Calculations on TiNbAlC [P$\bar{6}$m2] (ε$_{biax}$ = +0.8% in the (0001) plane) with r2SCAN yield a mean atomic volume of 14.3 Å3/atom.
With rVV10, we obtain for Bi$_2$InSbSe$_6$ [R3m] a formation enthalpy of -0.37 eV/atom.
With PBEsol, we obtain for InGa2P3 [I-4m2] (-1.2% uniaxial strain along [100]) a CBM effective mass of 0.10 m_0.
With r2SCAN, we obtain for hexagonal Laves phase YOs$_2$ a N(E) within ~0.4 eV of E$_F$ of 0.866 states/eV per atom.
Calculations on EuPtGe$_2$ [Immm] with PBE+U yield a largest single-site spin moment (m$_{max}$) of 6.710 μB.
With Tersoff (force field), we obtain for ordered Si$_{0.625}$Ge$_{0.375}$ [P$\bar{4}$3m] (at p = 2 GPa) a mean atomic volume of 20.5 Å3/atom.
With PBE, we obtain for Mg$_2$CdPb [F$\bar{4}$3m] (lattice fixed to that of Li$_2$CdPb) (remark: doubtful) a Fermi-surface average of v$_F$ of 8.840 10⁵ m/s.
With PBEsol, we obtain for Pb$_2$SnS$_2$Te [Immm] (ε$_{biax}$ = -3% in the (001) plane) a computed energy gap of 0.00 eV.
Calculations on ZrTi$_3$Si$_3$Ge [Pm] with r2SCAN+rVV10 (remark: doubtful: it includes the strain energy of another functional's geometry) yield a formation enthalpy of -0.80 eV/atom.
Calculations on NbSi$_2$C$_2$Sn [Imm2] (at p = 3 GPa) with LAK yield a N(E) within ~0.2 eV of E$_F$ of 0.388 states/eV per atom.
Calculations on LaInPb [I4$_1$md] with PBE yield a lattice parameter a of 4.551 Å, a cell parameter along the c axis of 18.89 Å, a density of 7.824 g/cm3 and a ⟨d$_{NN}$⟩ of 3.090 Å.
With SevenNet-0 (machine-learned potential), we obtain for In$_2$GaAlN$_4$ [P3m1] a mean atomic volume of 13.5 Å3/atom.
Calculations on Hf3ZrO8 [P-4m2] (+2.4% biaxial strain in the (001) plane) with LDA yield a mean atomic volume of 11.0 Å3/atom.
With PET-OMat-S (machine-learned potential), we obtain for ordered GeSe$_{0.5}$Te$_{0.5}$ [P3m1] a lowest q = 0 optical phonon frequency ν$_{opt}$ (minus sign if imaginary) of 29.44 cm⁻¹.
Calculations on Hg$_5$S$_2$Se$_2$Te [R3m] with Stillinger-Weber (force field) yield a lowest q = 0 optical phonon frequency ν$_{opt}$ (minus sign if imaginary) of 25.29 cm⁻¹.
With PBE+U, we obtain for La$_4$CoZnO$_8$ [Cmmm] a lattice parameter a of 5.548 Å, a b lattice parameter of 12.73 Å and a cell parameter along the c axis of 5.548 Å.
Calculations on gamma-copper monobromide [F$\bar{4}$3m] (+0.8% [110] uniaxial strain) with PBEsol (remark: without LO-TO splitting) yield a highest phonon wavenumber at q = 0 (without LO–TO splitting) of 145 cm⁻¹. Experiment gives unstrained CuBr (F-43m) a highest zone-centre phonon of 138 cm⁻¹ (single crystal, 80 K, Raman).
Calculations on Al2PAs [P-4m2] (on the lattice of Ga2PAs) with PBEsol yield a ⟨d$_{NN}$⟩ of 2.395 Å and an average distance from the Al site to its 4 nearest neighbors of 2.402 Å.
With PBEsol, we obtain for bcc Fe [Im-3m] a mean atomic volume of 11.0 Å3/atom. As measured, it has a volume of 11.78 Å³/atom (diffraction).
With MACE-MPA-0 (machine-learned potential), we obtain for SnGe$_2$S$_3$ [C2/m] a lowest q = 0 optical phonon frequency ν$_{opt}$ (minus sign if imaginary) of -81.90 cm⁻¹.
With PET-MAD-S 1.6 (machine-learned potential), we obtain for ordered Cd$_{0.375}$Hg$_{0.625}$S [P3m1] a bulk modulus B of 56 GPa.
Calculations on C [Fd-3m] (+3% uniaxial strain along [001]) with r2SCAN yield a computed energy gap of 3.85 eV. Experimentally, unstrained C (diamond, Fd-3m) has a band gap of 5.47 eV (300 K).
With RPBE, we obtain for RbAgS [P4/nmm] a formation enthalpy of -0.67 eV/atom.
Calculations on Zn$_6$SeTe$_5$ [P3m1] (-1% [1$\bar{1}$00] uniaxial strain) with r2SCAN yield a CBM effective mass of 0.17 m_0.